r2SCAN meta-GGA gives the (001) surface of K2SrTc2O5F2 [P4/nmm] a valence band maximum below the vacuum level of 1.67 eV.
GW (G0W0 from HSE06) gives Ga2Te5 [I4/m] a calculated energy gap of 1.74 eV. In the lab, Ga2Te5 (I4/m) shows a smallest direct gap of 1.36 eV (film, optical absorption corrected for scattering).
DFT (PBEsol) gives Mo$_4$CH$_2$ [Pbam, No. 55] a V/N of 10.1 Å³ per atom.
r2SCAN meta-GGA gives PtGaAl [F$\bar{4}$3m, No. 216] a calculated energy gap of 0.00 eV.
diffusion Monte Carlo on cohesion (with LDA's fixed nodes) gives BaMgO$_2$ [P3$_1$21, No. 152] a cohesive energy E$_{coh}$ from diffusion quantum Monte Carlo of 5.02 eV atom⁻¹.
r2SCAN meta-GGA predicts that Hf4TiC5 [I4/m] has a heat of formation of -1.03 eV atom⁻¹.
r2SCAN meta-GGA gives Mn2N3 [Cmc21] an incompressibility of 55 GPa.
r2SCAN meta-GGA predicts that the (11$\bar{2}$0) surface plane of YPd$_4$Ga$_3$ [R3, No. 146] has a specific surface energy of 1.28 J/m^2.
r²SCAN+U gives the (0001) surface of LuFe2CrO6 [R3] a specific surface energy of 1.38 J/m^2.
r²SCAN+rVV10 gives Ag$_3$Ga$_2$P$_3$ [Pm, No. 6] a heat of formation of -0.19 eV atom⁻¹.
r2SCAN meta-GGA predicts that ZrFeSi [P-62m] has a modulus of rigidity (G) of 92 GPa and a modulus of elasticity of 227 GPa.
r²SCAN+U gives CsMgCrF6 [Imma] an incompressibility of 60 GPa.